Calculated properties

formula	space group	system	method	remark	result	measured
SrGeP2O8	C2/m	-	r2SCAN+D3(BJ)	-	average volume per atom 12.0 Å³/atom	SrGeP2O8 (C2/c): volume = 12.17 Å³/atom (293 K, diffraction)
ordered In<sub>0.8</sub>Ga<sub>0.2</sub>P<sub>0.8</sub>Sb<sub>0.2</sub>	Imm2, no. 44	1.5 GPa	GFN1-xTB (tight binding)	without LO-TO splitting	highest-frequency Γ mode without LO–TO splitting 364 cm-1	-